Simulation summary

With r²SCAN, we obtain for ramsdellite-type titania (external pressure of 10 GPa) a volume of 10.3 Å³ per atom. In the lab, TiO2 (Pnma) at ambient pressure shows a volume of 11.43 Å³/atom (diffraction).
With HSE06, we obtain for α-zinc pyrovanadate in C2/c, monoclinic (-1.5% axial strain in the [001] direction) a volume of 13.4 Å³ per atom. In experiments on unstrained Zn2V2O7 (C2/m), the volume is 12.71 Å³/atom (diffraction).
Calculations on magnesium silicon arsenide in Pna2₁, orthorhombic with PET-MAD-S 1.6 (machine-learned potential) yield a volume of 23.6 Å³ per atom.
Calculations on Fr₂CuAgO₄ in Amm2, orthorhombic (+1% axial strain in the [100] direction) with HSE06 yield a volume of 24.7 Å³ per atom.
Calculations on BiIn₃S₂Te₄ in R3m, rhombohedral with LDA yield a volume of 27.4 Å³ per atom.
With PBEsol, we obtain for NaCrTiS4 in Cm (at 5 GPa) a volume of 17.8 Å³ per atom.
With LDA, we obtain for tungsten dioxide in Fm3̄m, cubic (biaxial ε∥ = -1%, (001) plane) a volume of 9.6 Å³ per atom. In the lab, unstrained WO2 (P21/c) shows a volume of 11.09 Å³/atom (diffraction).
With r²SCAN, we obtain for CuGaSeS in Cc, monoclinic a volume of 20.1 Å³ per atom.
With PET-OMAD-S (machine-learned potential), we obtain for Pb4HgTeSe4 in I4/m a volume of 28.2 Å³ per atom.
Calculations on Ta2NbAsB2 in Amm2 with HSE12s yield a volume of 14.0 Å³ per atom.
Calculations on CaCuAl in P6̄m2, hexagonal with mBEEF yield a volume of 21.8 Å³ per atom.
Calculations on Mg₄Pt₃AuGa₂ in C2, monoclinic (biaxial ε∥ = +1%, (001) plane) with WC yield a volume of 18.0 Å³ per atom.
Calculations on ScNiF₆ in R3̄, rhombohedral (external pressure of 3 GPa) with PBEsol (remark: doubtful) yield a volume of 11.5 Å³ per atom.
With HSE06, we obtain for Al₂PAsO₈ in Cmmm, orthorhombic a volume of 8.4 Å³ per atom.
With rVV10, we obtain for GST124 in R3m, rhombohedral a volume of 33.2 Å³ per atom.
With LDA, we obtain for K₂Cd₂OSe₂ in C2/m, monoclinic a volume of 23.5 Å³ per atom.